First-principles data

Cu3CoNi2P3 [Amm2], -0.5% biaxial strain in the (010) plane; PET-MAD-S 1.6 (machine-learned potential); volume 11.4 Å³ per atom
Cd₅ZnS₃Se₃ [P3m1], +1% biaxial strain in the (0001) plane; Stillinger-Weber (force field); volume 25.5 Å³ per atom
SnGeSeTe [P4mm], +3% uniaxial strain along [100]; SevenNet-l3i5 (machine-learned potential); volume 29.4 Å³ per atom
Pt₃Zn₃Sn₂ [Pmm2], -1% uniaxial strain along [100]; MACE-MPA-0 (machine-learned potential); volume 17.1 Å³ per atom
wurtzite H₄NF, +0.5% biaxial strain in the (0001) plane; LDA; volume 9.6 Å³ per atom; vs measured: unstrained H4NF (P63mc): volume 10.17 Å³/atom (diffraction)
Rb2KAlF6 [Fm-3m]; revPBE+D3(BJ); volume 17.2 Å³ per atom
Ni₂SiAl [P4/mmm]; LDA; volume 10.8 Å³ per atom
half-Heusler HfNiSi, at 16 GPa; PBE; volume 14.8 Å³ per atom
CoNi₄Si₁₀ [I4/mmm], +1% biaxial strain in the (001) plane; PBEsol; volume 13.1 Å³ per atom
Pb₃GeSi₆ [R3m]; PBE; volume 27.1 Å³ per atom
Cu₂Mn₂AsSb [P4mm], -1.2% uniaxial strain along [001]; PBEsol (remark: not the ground state); volume 15.2 Å³ per atom
GeScSbS₄ [I-4m2]; SevenNet-l3i5 (machine-learned potential); volume 22.1 Å³ per atom
Ta3CN2 [Pmm2], -1.6% uniaxial strain along [100]; PET-OMAD-S (machine-learned potential); volume 11.4 Å³ per atom
zinc-blende Si₀.₅Ge₀.₅ [F-43m], +1.6% biaxial strain in the (001) plane; GFN1-xTB (tight binding); volume 23.5 Å³ per atom
Ba₂ZrSnO₆ [Fm-3m]; LDA; volume 13.9 Å³ per atom
B₄PN₃ [P-43m]; PET-OMAD-S (machine-learned potential); volume 7.3 Å³ per atom